* ordered BeS0.5Se0.5 in #115, As atom occupying a S lattice site (As_{S}), doped with 25% arsenic: r2SCAN+D3(BJ) (remark: doubtful) total spin magnetic moment of the cell 0.376 Bohr magnetons, max. atomic spin moment ms 0.102 Bohr magnetons
* YCuIn(10-10) in #189, 12.9-Å-thick slab: r2SCAN work function 3.32 eV
* MgPbSSe in P-6m2: r2SCAN0 theoretical largest Eg near the Fermi energy 1.916 eV, theoretical energy gap between occupied and unoccupied states 1.916 eV
* Pt2GeSn in Pmmn: PBEsol bulk modulus B0 156 GPa
* PdTl2Cl6 in #225: HSE03 average electron effective mass 0.72 m0
* TiSi2 (titanium disilicide) in #153, Cd atom occupying a Ti lattice site (Cd_{Ti}), sublattice concentration 1/9: HSE06 substitutional energy 3.84 eV
* ordered WAl0.5In0.5O4 in #8: r2SCAN alloy formation enthalpy from the C2/m parent compounds WAlO4 and WInO4 18.90 meV/atom
* LiMnSb in P4/nmm, neutral Sb-on-Mn antisite, 24-atom cell: r2SCAN average outward movement of the atoms coordinating the defect site 0.242 Å, largest atomic shift in the host crystal 0.244 Å
* AgIBr2(100) in #12, 11.0-Å-thick slab: r2SCAN+D4 electron affinity 5.03 eV
* MgLaPdAg in #160: OFR2 theoretical electronic band gap 0.00 eV
* CaNi4Si2(101) in #140, 12.7-Å-thick slab: MGGAC density of electronic states g(E) within roughly 0.2 eV on either side of the Fermi level 0.540 states/eV per atom
* MgMoF6 in #12: r2SCAN+rVV10 theoretical largest Eg near the Fermi energy 3.350 eV, theoretical energy gap between occupied and unoccupied states 0.486 eV
* KNaPdS2 in Cmc21, (010) surface, 16.5 Å film: r2SCAN VBM depth below vacuum 3.70 eV
* ZrSe2 (zirconium diselenide) in #29, (100)-oriented surface, 6.7-Å-thick slab: r2SCAN VBM depth below vacuum 4.47 eV; vs experimental value: ZrSe2 (P-3m1): ionisation energy 6.12 eV (single crystal, (001) face, photoemission)
* SnSb3Te6 in #8, two-dimensional structure, 2-layer: LDA work function 5.04 eV
* Hf4Co7Ge6 in Im-3m, Sc substituting for Hf, 1 in 8: PBEsol+DMFT maximum PM-phase persistent d-shell moment 0.135 Bohr magnetons, largest equal-time local magnetic moment of any d shell 1.421 Bohr magnetons